Task: estimate the DFT-PBEsol result for GaInO3 (R3m).
Answer: mass per unit volume 6.668 g/cc, mean nearest-neighbour (NN) spacing 1.991 angstrom, cell parameter a 3.317 angstrom, unit cell dimension c 18.23 angstrom and average distance from the Ga site to its 5 nearest neighbors 1.938 angstrom

Task: estimate the DFT-PBEsol result for Tl2Ga2SbBi3 (Pm).
Answer: mass per unit volume 9.700 g/cc, mean nearest-neighbour (NN) spacing 2.978 angstrom, cell parameter a 4.440 angstrom, b-axis lattice constant 4.431 angstrom, unit cell dimension c 11.33 angstrom and β (conventional cell) 95.08 °

Q: What does DFT-PBE give for Zn2MgS3 (P3m1)?
A: The mass per unit volume is 3.289 g/cc, the mean nearest-neighbour (NN) spacing is 2.379 angstrom, the cell parameter a is 3.905 angstrom, the unit cell dimension c is 19.20 angstrom and the average distance from the S site to its 4 nearest neighbors is 2.395 angstrom.

Task: estimate the DFT-PBE result for PdNiSi (F-43m).
Answer: mass per unit volume 7.542 g/cc, mean nearest-neighbour (NN) spacing 2.399 angstrom, cell parameter a 5.541 angstrom and average distance from the Ni site to its 4 nearest neighbors 2.399 angstrom

Task: estimate the DFT-r2SCAN result for Pb3Be3S2Se4 (P4mm).
Answer: mass per unit volume 6.059 g/cc, mean nearest-neighbour (NN) spacing 2.318 angstrom, cell parameter a 4.054 angstrom, unit cell dimension c 17.15 angstrom and average distance from the Be site to its 6 nearest neighbors 2.693 angstrom

Q: What does DFT-PBE give for Cu2ZnZrS4 (I-4)?
A: The mass per unit volume is 4.211 g/cc, the mean nearest-neighbour (NN) spacing is 2.345 angstrom, the cell parameter a is 5.432 angstrom, the unit cell dimension c is 11.01 angstrom and the average distance from the Zr site to its 4 nearest neighbors is 2.444 angstrom.

Task: estimate the DFT-PBE result for Zn8Co5 (I-43m).
Answer: mass per unit volume 8.156 g/cc, mean nearest-neighbour (NN) spacing 2.504 angstrom, cell parameter a 8.732 angstrom and average distance from the Co site to its first coordination shell 2.627 angstrom

Q: What does DFT-PBE give for GaB4N4P (R3m)?
A: The mass per unit volume is 4.045 g/cc, the mean nearest-neighbour (NN) spacing is 1.637 angstrom, the cell parameter a is 2.841 angstrom, the unit cell dimension c is 35.23 angstrom and the average distance from the Ga site to its 4 nearest neighbors is 1.874 angstrom.

Q: What does DFT-PBE give for SnGeSb4Se8 (P1)?
A: The mass per unit volume is 5.162 g/cc, the mean nearest-neighbour (NN) spacing is 2.640 angstrom, the cell parameter a is 5.923 angstrom, the b-axis lattice constant is 7.000 angstrom, the unit cell dimension c is 11.37 angstrom and the average distance from the Se site to its first coordination shell is 2.942 angstrom.

Task: estimate the DFT-PBE result for SnTa (P-3m1).
Answer: mass per unit volume 10.03 g/cc, mean nearest-neighbour (NN) spacing 2.778 angstrom, cell parameter a 4.437 angstrom, unit cell dimension c 5.820 angstrom and average distance from the Ta site to its 4 nearest neighbors 2.860 angstrom

Q: What does DFT-PBEsol give for Ga3W2 (P4/m)?
A: The mass per unit volume is 12.74 g/cc, the mean nearest-neighbour (NN) spacing is 2.555 angstrom, the cell parameter a is 6.465 angstrom, the unit cell dimension c is 3.598 angstrom and the average distance from the W site to its 12 nearest neighbors is 2.802 angstrom.

Q: What does DFT-PBE give for Pd6SnGeSi (P-6)?
A: The mass per unit volume is 9.957 g/cc, the mean nearest-neighbour (NN) spacing is 2.539 angstrom, the cell parameter a is 6.826 angstrom, the unit cell dimension c is 3.546 angstrom and the average distance from the Pd site to its first coordination shell is 2.829 angstrom.

Q: What does DFT-PBEsol give for Co2WTi (P4/mmm)?
A: The mass per unit volume is 11.52 g/cc, the mean nearest-neighbour (NN) spacing is 2.562 angstrom, the cell parameter a is 2.700 angstrom, the unit cell dimension c is 6.909 angstrom and the average distance from the Co site to its 13 nearest neighbors is 2.675 angstrom.

Q: What does DFT-PBEsol give for yttrium platinum bismuthide (F-43m)?
A: The mass per unit volume is 11.14 g/cc, the mean nearest-neighbour (NN) spacing is 2.879 angstrom, the cell parameter a is 6.648 angstrom and the average distance from the Y site to its 4 nearest neighbors is 2.879 angstrom.
Experimentally, it has a = 6.651 Å (single crystal).

Task: estimate the DFT-PBEsol result for BaSnP2O8 (P-3m1).
Answer: mass per unit volume 4.183 g/cc, mean nearest-neighbour (NN) spacing 1.689 angstrom, cell parameter a 5.201 angstrom, unit cell dimension c 7.558 angstrom and average distance from the Sn site to its 6 nearest neighbors 2.023 angstrom
Experiment gives BaSnP2O8 (C2/m) a density of 4.369 g/cm³ (single crystal, 298 K, X-ray density, single-crystal X-ray diffraction).

Task: estimate the PBE+D3(BJ) result for Sn3WS8 (Imm2).
Answer: mass per unit volume 5.191 g/cc, mean nearest-neighbour (NN) spacing 2.519 angstrom, cell parameter a 3.478 angstrom, b-axis lattice constant 23.49 angstrom, unit cell dimension c 6.239 angstrom and average distance from the Sn site to its 6 nearest neighbors 2.637 angstrom

Task: estimate the DFT-PBEsol result for ZrHfN2 (P4/mmm).
Answer: mass per unit volume 10.69 g/cc, mean nearest-neighbour (NN) spacing 2.260 angstrom, cell parameter a 3.197 angstrom, unit cell dimension c 4.526 angstrom and average distance from the Hf site to its 6 nearest neighbors 2.261 angstrom

Task: estimate the DFT-PBEsol result for CuPt-ordered GaInSb2.
Answer: mass per unit volume 5.627 g/cc, mean nearest-neighbour (NN) spacing 2.693 angstrom, cell parameter a 4.467 angstrom, unit cell dimension c 21.93 angstrom and shortest interatomic distance involving Ga 2.646 angstrom

Task: estimate the DFT-PBE result for AuBiSn2O6 (Pmm2).
Answer: mass per unit volume 8.518 g/cc, mean nearest-neighbour (NN) spacing 2.099 angstrom, cell parameter a 4.102 angstrom, b-axis lattice constant 8.687 angstrom, unit cell dimension c 4.045 angstrom and average distance from the Bi site to its 2 nearest neighbors 2.288 angstrom

Task: estimate the DFT-r2SCAN result for Pb5Li2 (P4/mbm).
Answer: mass per unit volume 9.267 g/cc, mean nearest-neighbour (NN) spacing 3.143 angstrom, cell parameter a 10.69 angstrom, unit cell dimension c 3.293 angstrom and average distance from the Pb site to its 10 nearest neighbors 3.271 angstrom

Q: What does DFT-PBEsol give for PbBi2Ba (P4/mmm)?
A: The mass per unit volume is 9.797 g/cc, the mean nearest-neighbour (NN) spacing is 3.558 angstrom, the cell parameter a is 5.105 angstrom, the unit cell dimension c is 4.959 angstrom and the average distance from the Ba site to its 12 nearest neighbors is 3.576 angstrom.

Q: What does DFT (LDA) give for RbAgF3 (Pm-3m) (started as I4/mcm)?
A: The mass per unit volume is 5.391 g/cc, the mean nearest-neighbour (NN) spacing is 2.304 angstrom, the cell parameter a is 4.256 angstrom and the shortest interatomic distance involving Ag is 2.128 angstrom.

Task: estimate the rev-vdW-DF2 result for SnHfS3Se (P3m1).
Answer: mass per unit volume 5.639 g/cc, mean nearest-neighbour (NN) spacing 2.590 angstrom, cell parameter a 3.680 angstrom, unit cell dimension c 11.86 angstrom and average distance from the Hf site to its 6 nearest neighbors 2.610 angstrom

Q: What does DFT-PBEsol give for AlGaIn4P6 (P3m1)?
A: The mass per unit volume is 4.342 g/cc, the mean nearest-neighbour (NN) spacing is 2.459 angstrom, the cell parameter a is 4.045 angstrom, the unit cell dimension c is 20.02 angstrom and the average distance from the P site to its first coordination shell is 2.483 angstrom.